crystal & space group & functional & result & observed \\
\hline
NiRh14Zn & Amm2 & r²SCAN & largest spin moment within a sphere 0.86 μB & - \\
Cr3PtB3 & Cmcm, no. 63 & r²SCAN & largest spin moment within a sphere 2.41 μB; best other order less best altermagnet -119 meV per magnetic atom & - \\
Fe4Al13 & C2/m, no. 12 & r²SCAN & largest spin moment within a sphere 1.24 μB & - \\
MnB4 & Pnnm & r²SCAN & largest spin moment within a sphere 0.73 μB; mean spin splitting in the top 1 eV of filled states 0.038 eV; mean spin splitting in the bottom 1 eV of empty states 0.11 eV; best other order less best altermagnet 4.7 meV per magnetic atom & - \\
bismuth chromite & C2/c, no. 15 & r2SCAN+U & largest spin moment within a sphere 2.42 μB; best other order less best altermagnet -13 meV per magnetic atom & ordered moment = 2.55 μB (monoclinic distorted perovskite, powder, for Cr, neutron diffraction) \\
CrNi2 & Cmcm, no. 63 & r²SCAN & largest spin moment within a sphere 2.34 μB & - \\
La3Co4Ga4 & I-43m & r²SCAN & largest spin moment within a sphere 1.28 μB; best other order less best altermagnet -2.2 meV per magnetic atom & - \\
FeZrCl6 & C2/c, no. 15 & r2SCAN+U+rVV10 & largest spin moment within a sphere 3.61 μB & - \\
Sr2FeScAsO3 & P4/nmm, no. 129 & r²SCAN & largest spin moment within a sphere 2.94 μB & - \\
Hf4FeCoP2 & Pm & r²SCAN & largest spin moment within a sphere 1.86 μB & - \\
Y2MnC4 & P-1, no. 2 & r²SCAN & largest spin moment within a sphere 2.20 μB & - \\
LiMnO(PO4) & P-1, no. 2 & r2SCAN+U & largest spin moment within a sphere 2.43 μB & - \\
LiMoO2 & C2/m, no. 12 & r2SCAN+U & largest spin moment within a sphere 1.69 μB & - \\
MnSb2N4H8S4 & C2/c, no. 15 & r2SCAN+rVV10 & largest spin moment within a sphere 4.22 μB; mean spin splitting in the top 1 eV of filled states 0.015 eV; mean spin splitting in the bottom 1 eV of empty states 0.024 eV; best other order less best altermagnet -0.1 meV per magnetic atom & - \\
CsMn(CO3)2 & P-1, no. 2 & r2SCAN+U & largest spin moment within a sphere 3.42 μB & - \\